Q: What does hybrid DFT (HSE06) give for trigonal ordered In$_{0.5}$Ga$_{0.5}$P (P3m1)?
A: The calculated band gap is 1.30 eV.
When In0.5Ga0.5P (alloy, F-43m) is measured, the band gap is 1.9 eV (295 K).

Q: What does PET-OMAD-S (machine-learned potential) give for rhombohedral GaSc$_{3}$O$_{6}$ (R3) (biaxially strained by +1% in the (0001) plane)?
A: The mean atomic volume is 11.2 Å3/atom.